First-principles data

According to r2SCAN meta-GGA, CuNi3La2Sb4 (No. 115) has a volume of 21 Å³/atom.

At the r2SCAN+rVV10 level, Ac4O5S (No. 164) shows a volume of 20 Å³/atom.

According to r2SCAN meta-GGA, GaPtBa2O2 (No. 129) has a volume of 20 Å³/atom.

At the r2SCAN+rVV10 level, Ba2ZnTeO6 (R-3m) shows a volume of 14 Å³/atom.

At the r2SCAN meta-GGA level, ZrRb2Te3 (No. 14) shows a volume of 40 Å³/atom.

At the r2SCAN+rVV10 level, GaZn3NaS5 (No. 198) shows a volume of 20 Å³/atom.

At the r2SCAN meta-GGA level, Al3GaGe2SbAs3 (No. 160) shows a volume of 24 Å³/atom.

At the r2SCAN+D4 level, As2Se3 (C2/m) shows a volume of 24 Å³/atom. In experiments on it, the volume is 23.13 Å³/atom (diffraction).

At the r2SCAN meta-GGA level, Sc12K2Ge3PS11 (No. 40) shows a volume of 21 Å³/atom.

At the r2SCAN meta-GGA level, BiPt6Ti (No. 166) (NSP calculation) shows a volume of 17 Å³/atom.

At the r2SCAN+rVV10 level, Ra3Ge2Si2Se (I4cm) shows a volume of 33 Å³/atom.

According to r2SCAN+rVV10, ordered Mg0.8Cd0.2S (No. 12) has a volume of 18 Å³/atom.

According to r2SCANh, Al8PdCd7Cu8S24 (No. 1) has a volume of 20 Å³/atom.

At the r2SCAN meta-GGA level, CsBa2AgHg2Te2Se2F2 (Cm) shows a volume of 30 Å³/atom.

According to r2SCAN+U, LiCuO2 (C2/c) has a volume of 9 Å³/atom.

According to r2SCAN+D4, Te3S2O15 (No. 15) has a volume of 12 Å³/atom.

According to r2SCAN meta-GGA, Ga5Ni4Co3 (No. 164) has a volume of 12 Å³/atom.

According to r2SCAN+rVV10, NbTeSeI2 (No. 2) has a volume of 32 Å³/atom.

According to DFT (PBEsol), Ti3Bi (I4/mmm) has a volume of 18 Å³/atom.

At the r2SCAN meta-GGA level, hexagonal Laves phase Ir3Mg2Si shows a volume of 15 Å³/atom.

According to r2SCAN meta-GGA, Al4ZnCo5 (No. 123) has a volume of 11 Å³/atom.

According to HSE06 hybrid DFT, TaSc7Bi7AcSr16O48 (No. 2) has a volume of 14 Å³/atom.

At the HSE06 hybrid DFT level, ZnGeTeO6 (No. 149) shows a volume of 11 Å³/atom.

At the r2SCAN meta-GGA level, K3BP2 (No. 127) shows a volume of 30 Å³/atom. In the lab, K3BP2 (C2/c) shows a volume of 29.20 Å³/atom (diffraction).

According to r2SCAN meta-GGA, AuCuTi2Si2 (No. 31) has a volume of 15 Å³/atom.

According to r2SCAN+rVV10, YB (No. 166) has a volume of 17 Å³/atom.

According to r2SCAN meta-GGA, CoScSi2 (No. 194) has a volume of 14 Å³/atom.

At the r2SCAN+rVV10 level, Sn15GaCd7MoMg8As32 (No. 1) shows a volume of 27 Å³/atom.

According to r2SCAN meta-GGA, SnTiCr7Zn23N32 (No. 8) has a volume of 11 Å³/atom.

According to r2SCAN meta-GGA, VCsB2O6 (No. 36) has a volume of 17 Å³/atom.

According to r2SCAN meta-GGA, Li6Ca3MgP2N8 (Pm) has a volume of 11 Å³/atom.

According to r2SCAN+rVV10, SnTe2 (No. 140) has a volume of 31 Å³/atom.